formula & space group & system & method & remark & result & experimental value \\
\hline
YSc4N5 & Immm & +1.5% biaxial strain in the (001) plane & GGA-PBE & - & volume 12.4 Å³ per atom & - \\
Y2Cr5Mn & R3m & - & GGA-PBE & - & formation energy 0.28 eV per atom & - \\
Pr3GaC & Pm-3m & - & PBE+U & - & volume 26.4 Å³ per atom & - \\
rock-salt CrN & Fm-3m & -3% uniaxial strain along [111], other dimensions held & r²SCAN & not the ground state & magnetic moment 1.43 μB per atom & - \\
SbSe3 & P4/mmm & +3.6% shear strain between [001] and [100] & GGA-PBEsol & without LO-TO splitting & highest zone-center phonon 119 cm⁻¹ & - \\
Ni3Al2 & P4/mmm & +2.25% biaxial strain in the (001) plane, other dimensions held & GGA-PBE & - & density of states within about 0.2 eV of the Fermi level 0.704 states/eV per atom; spin polarisation near the Fermi level -13.09 % & - \\
CeO2 & I4_1/amd & - & GGA-PBEsol & without LO-TO splitting & highest zone-center phonon 474 cm⁻¹ & CeO2 (cubic fluorite, Fm-3m): highest zone-centre phonon = 464 cm⁻¹ (ceramic, 300 K, Raman scattering) \\
TiNbN2 & P4/mmm & +3% shear strain between [110] and [001] & GGA-PBEsol & - & density of states within about 0.2 eV of the Fermi level 0.462 states/eV per atom; mean Fermi velocity 7.666 10⁵ m/s; energy relative to the unstrained cell 4.092 meV/atom; shear stress 4.196 GPa & - \\
PtCd2 & Fm-3m & - & GGA-PBEsol & - & bulk modulus 102 GPa & - \\
Cd2Hg2SeTe3 & Pm & - & SevenNet-0 (machine-learned potential) & - & shear modulus (Hill average) 9.56 GPa; Young's modulus (Hill average) 26.34 GPa & - \\
Sn2GeSi & P-4m2 & - & PET-MAD-S 1.6 (machine-learned potential) & - & volume 28.2 Å³ per atom & - \\
NbVC2 & R-3m & - & GGA-PBEsol & - & density of states within about 0.2 eV of the Fermi level 0.433 states/eV per atom; mean Fermi velocity 4.838 10⁵ m/s & - \\